DFT results

- cubic Ni4MnLa (space group F-43m, cubic): r2SCAN largest atomic moment 4.24 μB, magnetisation 0.78 T, size of the spin polarisation at Fermi level 73 %, lead of parallel spins over the best other order 108 meV per magnetic atom; vs measured: Ni4MnLa (alloy, P6/mmm): ordered moment = 3.25 μB (for Mn, 30 K, neutron powder diffraction)
- cubic HgXe (space group Pm-3m, cubic): r2SCAN+rVV10 net moment 0.0 μB/atom
- monoclinic SrTlCs2Br5 (space group C2, monoclinic): r2SCAN calculated least direct gap 3.84 eV
- monoclinic ReCaO3 (space group P2_1/m, monoclinic): r2SCAN largest atomic moment 0.92 μB, magnetisation 0.00 T, lead of parallel spins over the best other order -226 meV per magnetic atom
- CdPt(BO3)2 (space group R-3), gap: HSE06, wavelength: 589, thickness: 500: r2SCAN+rVV10 with independent particles and HSE06's gap, where absorption reaches 1 per μm photon energy at which absorption reaches 1 per μm 4.21 eV
- tetragonal AlZnAg3Li (space group I4/mmm, tetragonal): r2SCAN density 7.54 g/cm³, energy above competing phases 0 meV/atom, cohesive energy 2.70 eV/atom, states at Fermi level 0.25 per eV per atom
- cubic SnKBr3 (space group P2_13, cubic): r2SCAN energy of formation -1.3 eV/atom
- orthorhombic InCuRb2Cl6 (space group Cmcm, orthorhombic): r2SCAN+rVV10 net moment 0.0 μB/atom
- AgZn2InTe4 (space group I-4): HSE06 calculated least direct gap 1.34 eV
- rhombohedral SiPO3N (space group R3, rhombohedral): DD-r2SCANH calculated band gap 9.5 eV
- tetragonal Ag3Sb (space group I4/mmm, tetragonal): PBEsol density 9.51 g/cm³, states at Fermi level 0.35 per eV per atom; vs measured: Ag3Sb (dyscrasite): density = 9.75 g/cm³ (calculated from measured cell, X-ray cell)
- tetragonal PdMg2PrGe (space group I4/mmm, tetragonal): r2SCAN (remark: 4f moments left out) net moment 0.0 μB/atom